When RhPdPbSb in P3m1 is calculated with PBEsol, the average volume per atom is 20 Å^3/atom.
When Ba2PdTiO6 in Fm-3m is calculated with HSE06, the average volume per atom is 13 Å^3/atom.
We ran r²SCAN on Pb2SiN4 in Fd-3m and found that its average volume per atom is 13 Å^3/atom.
When Li6SrRh2 in P6/mmm is calculated with r²SCAN, the average volume per atom is 18 Å^3/atom.
As measured, ThOSe (P4/nmm) has a volume of 19.10 Å³/atom (diffraction). When ThOSe in P4/nmm is calculated with HSE06, the average volume per atom is 19 Å^3/atom.
When Ga2Pd6C in Fm-3m is calculated with PBEsol, the average volume per atom is 14 Å^3/atom.
When Ga3Al2SiSb4 in P1 is calculated with r²SCAN, the average volume per atom is 28 Å^3/atom.
When WTaAlO7 in R3m is calculated with r²SCAN, the average volume per atom is 20 Å^3/atom.
We ran r²SCAN on Al2Pt2NiCa in Cmmm and found that its average volume per atom is 17 Å^3/atom.
When PrCoO3 (Pm-3m) is measured, the volume is 10.80 Å³/atom (diffraction). When praseodymium cobaltate (PrCoO3) in R-3c is calculated with r²SCAN, the average volume per atom is 11 Å^3/atom.
When Li5PSe4Cl2 in Amm2 is calculated with r²SCAN, the average volume per atom is 21 Å^3/atom.
We ran r²SCAN on VRbB2O6 in Pna2_1 and found that its average volume per atom is 13 Å^3/atom.
We ran r²SCAN on SnAuSrLiP in P4/nmm and found that its average volume per atom is 22 Å^3/atom.
We ran r²SCAN on SrLiSCl in P4/mmm and found that its average volume per atom is 24 Å^3/atom.
When Hg2CuMg3Sr3 in P-62m is calculated with r²SCAN, the average volume per atom is 28 Å^3/atom.
When Zn2Na2AsP in P4mm is calculated with r²SCAN, the average volume per atom is 19 Å^3/atom.
We ran r²SCAN on MgNa2KP in P4/nmm and found that its average volume per atom is 30 Å^3/atom.
We ran HSE06 on Na3(N3)2F in P-3m1 and found that its average volume per atom is 14 Å^3/atom.
We ran HSE06 on Ga2ZnGeN4 in I-42m and found that its average volume per atom is 11 Å^3/atom.
We ran r²SCAN on Ta2AgRbO6 in R3m and found that its average volume per atom is 13 Å^3/atom.
We ran PBEsol on BeRuSc2 in P4/mmm and found that its average volume per atom is 16 Å^3/atom.
When Sn3Ti2Zr3 in P6_3/mcm is calculated with PBEsol, the average volume per atom is 20 Å^3/atom.
In the lab, Mo3Zn2O8 (P63mc) shows a volume of 10.94 Å³/atom (diffraction). We ran r²SCAN on Mo3Zn2O8 in P6_3mc and found that its average volume per atom is 11 Å^3/atom.
We ran r²SCAN on Bi2BaSb2O9 in I4/mmm and found that its average volume per atom is 14 Å^3/atom.